Calculated properties

HSE06+D3 predicts that rock-salt calcium monoselenide has an energy of formation of -2.34 eV/atom. Measurements on CaSe (Fm-3m) find a formation enthalpy of -368.4 kJ/mol. SCAN predicts that scheelite-type barium molybdate(VI) (space group I41/a, #88) has an energy of formation of -2.78 eV/atom. In the lab, BaMoO4 (I41/a) shows a formation enthalpy of -1550 kJ/mol (scheelite, tetragonal, powder, 298.15 K, solution calorimetry). r2SCAN+rVV10, corrected for spin-orbit coupling predicts that rock-salt lanthanum monotelluride has an energy of formation of -1.84 eV/atom. Measurements on it find a formation enthalpy of -279.2 kJ/mol (298 K, Knudsen effusion mass spectrometry). optB88-vdW predicts that Mn3Sn (space group P63/mmc, #194) has an energy of formation of 0.11 eV/atom. r2SCAN+D4 gives Ba4Ag3Ge20 (space group Pm-3n) an energy of formation of -0.30 eV/atom. PET-OMATPES (a learned potential that was trained on r2SCAN), at its own relaxed structure and not DFT's predicts that Pt2Al3 (space group P-3m1, #164) has an energy of formation of -1.09 eV/atom. In experiments on it, the formation enthalpy is -475 kJ/mol, or -0.9846 eV/atom (quoted from the de Boer and Pretorius compilations). revTPSS gives dithorium trisulfide (space group Pnma, #62) an energy of formation of -2.04 eV/atom. When Th2S3 (Pnma) is measured, the formation enthalpy is -1083.7 kJ/mol, or -2.2464 eV/atom (298 K). r2SCAN gives B20 PtAl (space group P213, #198) an energy of formation of -1.12 eV/atom. In the lab, PtAl (P213) shows a formation enthalpy of -47.95 kcal/mol (298 K).